First-principles data

According to r²SCAN, γ-ZrH (P4_2/mmc) has a density ρ of 5.84 g/cm3, an E_compound − E_competing phases of -11 meV/atom, a cohesive energy E_c of 4.49 eV/atom and an electronic DOS g(E_F) of 0.43 per eV per atom.
At the r2SCAN+rVV10 level, LiPrIn2 (Fm-3m) shows a bulk modulus K of 47 GPa.
According to r2SCAN+rVV10, NaBS2 (R-3c) has a volume per atom of 19.9 Å³/atom. Experiment gives it a volume of 20.65 Å³/atom (diffraction).
According to r²SCAN, the (010) M-type HoTaO4 surface has a surface formation energy of 0.83 J m-2.
At the r2SCAN+rVV10 level, Ag2CuSbSe4 (I-42m) shows a shear modulus μ of 14 GPa and a modulus of elasticity in tension of 38 GPa.
According to LDA, Hf2Ta2C3 (R-3m) has a density ρ of 14.27 g/cm3, an E_compound − E_competing phases of -1 meV/atom and an electronic DOS g(E_F) of 0.22 per eV per atom.
According to r²SCAN, La7Pt5 (C2/m) has a volume per atom of 29.7 Å³/atom.
At the AMSET without the carriers' screening of phonons (r2SCAN's bands fitted to HSE06's, with spin-orbit coupling) level, Ag2InAlSe4 (I-4) (temperature: 600, bands: hse06, carriers: holes, doping: 19) shows a p-type Seebeck coefficient S (10¹⁹ cm⁻³, 600 K, AMSET) of 454 μV/K, a peak thermoelectric power factor (PF) for holes calculated with AMSET at 600 K of 8.7 μW/(cm K²), a maximum p-type power factor along the best axis at 600 K from AMSET of 9.0 μW/(cm K²), a ratio of the maximum p-type power factor along the best axis to the worst-axis power factor at the same carrier concentration (AMSET, 600 K) of 1.1 and a dimensionless figure of merit at 600 K, optimized over hole concentration, for an assumed phonon thermal conductivity of 0.39.
According to r²SCAN, SrAs2O6 (P-31m) has an energy of the next band above the CBM at the same k-point, relative to the CBM of 1.78 eV, a minimum splitting between the top two valence bands near the VBM of 0.01 eV, a minimum eigenvalue of the hole effective-mass tensor of 6.22 mₑ, a hole effective mass in the heaviest direction of 6.72 mₑ, an energy separation between the VBM and the opposite-spin valence band edge of 0.00 eV and a splitting between the top two valence bands at the VBM of 0.19 eV.
At the r2SCAN+rVV10 level, Nd2Ni2In (P4/mbm) shows a bulk modulus K of 80 GPa.
According to Meep, on r2SCAN+D4 with the gap of HSE06, ordered BiTe0.5Se2.5 (P2_1/m) has an extinction ratio of the wire-grid polariser at a wavelength of 365 nm of 34.9 dB and a transmittance of the wire-grid polariser at a wavelength of 365 nm of 64 %.
At the r²SCAN level, TiNi3Al2 (P-3m1) shows a magnetic moment of 0.00 Bohr magnetons per atom.
At the HSE06, on the structure from r2SCANh level, pyrochlore Lu2Pt2O7 shows an ion-clamped dielectric constant from the HSE06 hybrid functional of 5.66.
According to Boltzmann equation in r2SCAN+rVV10, CdI2-type YbI2 (temperature: 300) has a r2SCAN BTE lattice thermal conductivity at 300 K, averaged over x, y and z of 1.87 W/mK, a minimum over directions of the r2SCAN lattice thermal conductivity (LTC) at 300 K of 0.60 W/mK, a ratio of the largest to the smallest principal lattice thermal conductivity at 300 K calculated with r2SCAN of 4.15, a mean phonon Γ/ω (r2SCAN, 300 K) of 2.1 % and a fractional contribution of intermode tunnelling to κ_ph at T = 300 K from the phonon Boltzmann equation in r2SCAN of 1.47 %.
According to Boltzmann equation in r2SCAN, BeSnAsP (I2_12_12_1) (temperature: 300) has a r²SCAN-calculated mean κ_ph at 300 K of 24.65 W/mK, a lattice thermal conductivity along the least conductive direction at 300 K (BTE, r2SCAN) of 22.89 W/mK, a max/min LTC anisotropy at 300 K (DFT-r2SCAN + BTE) of 1.12, a mean fractional phonon linewidth at T = 300 K from r²SCAN Boltzmann transport calculations of 0.37 % and a fractional contribution of intermode tunnelling to κ_ph at T = 300 K from the phonon Boltzmann equation in r2SCAN of 0.16 %.
At the r²SCAN level, Mn2CoGe (Imm2) shows a density ρ of 7.65 g/cm3, an E_compound − E_competing phases of 92 meV/atom, a cohesive energy E_c of 3.90 eV/atom and an electronic DOS g(E_F) of 0.56 per eV per atom.
At the AMSET without the carriers' screening of phonons (r2SCAN's bands fitted to HSE06's, with spin-orbit coupling) level, scheelite SrWO4 (I41/a) shows a fraction of electron scattering due to polar phonons in the pure crystal at 900 K of 99 %, an n-type power factor anisotropy at 900 K (AMSET, best-axis peak over worst-axis value at the same doping) of 3.0, an n-type PF_max at 900 K (AMSET, best axis) of 1.7 μW/(cm K²), an AMSET n-type conductivity at 900 K for n = 10¹⁹ cm⁻³ of 0.00 S/cm and a μ_n from AMSET at 900 K and 10¹⁹ electrons/cm³ of 0.0 cm² V⁻¹ s⁻¹.
According to r2SCAN+rVV10, rock-salt HgTe (Fm-3m) has a volume per atom of 27.6 Å³/atom. Experiment gives HgTe (F-43m) a volume of 33.50 Å³/atom (diffraction).
According to HSE06, Li8TaNb7O24 (R3) has a volume per atom of 10.5 Å³/atom.
At the r²SCAN level, the (110) K3Ag9Sb4S12 surface (I-4) (remark: perhaps lowered by a distortion) shows a surface formation energy of 0.33 J m-2.
According to Meep, on r2SCAN with the gap of HSE06, SnS2 (Fd-3m) has an extinction ratio of the wire-grid polariser at a wavelength of 248 nm of 39.3 dB and a transmittance of the wire-grid polariser at a wavelength of 248 nm of 26 %.
At the r2SCAN, for the best-conducting or the mean polarisation level, CsCl-type YSb (Pm-3m) (remark: above a zero of ε1 at 1.53 eV that is too damped to count) shows a ħω_p of the lowest plasmon (most conductive polarisation or polarisation average) of 15.25 eV.
At the PBEsol level, YB6 (Pm-3m) shows a bulk modulus K of 178 GPa. Experimentally, it has a bulk modulus of 165.9 GPa (cubic CaB6-type, 300 K, synchrotron X-ray diffraction in diamond anvil cell).
According to HSE06+D3, InSiS3 (P-31m) has a calculated bandgap energy of 2.15 eV.
At the HSE06 level, alpha′-Ga2S3 (Cc) shows a ΔE_f of -0.79 eV/atom. In experiments on it, the formation enthalpy is -516.3 kJ/mol, or -1.07 eV/atom (298 K).
According to r²SCAN, ordered InAs0.25P0.75 (Amm2) has a volume per atom of 26.4 Å³/atom.
At the HSE06 level, ordered In0.875Al0.125As (F-43m) shows a calculated bandgap energy of 0.70 eV.
At the r²SCAN level, the (211) surface of Heusler ScPd2Al (Fm-3m) (remark: perhaps lowered by a distortion) shows a surface formation energy of 1.58 J m-2.
According to HSE06, on the structure from r2SCAN, Gd2ZrO5 (Cmcm) has a high-frequency dielectric constant of 3.54.
At the r²SCAN level, the (201) YPd2Ge surface (Pnma) shows a surface formation energy of 1.31 J m-2.
At the Boltzmann equation in r2SCAN, with Sc's mass set to 175 level, Sc3AlO6 (R-3) (temperature: 300, grain: 20, mass of: Sc, mass: 175.0) shows a Tr(κ_ph)/3 at T = 300 K from the phonon Boltzmann equation at the r2SCAN level, with one atomic species assigned a different mass of 13.41 W/mK, a lattice thermal conductivity along the most conductive direction at 300 K (BTE, r2SCAN, atomic mass of one element changed) of 14.05 W/mK, a lowest directional κ_L at 300 K (r2SCAN, phonon BTE, mass of one element altered) of 12.12 W/mK, a κ_lat anisotropy ratio (max/min) at 300 K from the r2SCAN phonon BTE with mass substitution on a single element of 1.16, an orientationally averaged lattice thermal conductivity κ_l at 300 K with monoisotopic elements and mass substitution on one species (Peierls–Boltzmann equation, r2SCAN) of 13.41 W/mK and a mean phonon Γ/ω at 300 K (r2SCAN BTE, atomic mass of one species altered) of 1.41 %.
At the PBEsol, with HSE06's band energies level, O3-NaScO2 shows an electron weighted mobility μ_w (mobility × DOS mass^(3/2)) of 130 cm² V⁻¹ s⁻¹, a c-axis electron mobility (tetragonal, trigonal or hexagonal) of 21 cm² V⁻¹ s⁻¹ and a CB valley factor of 3.4.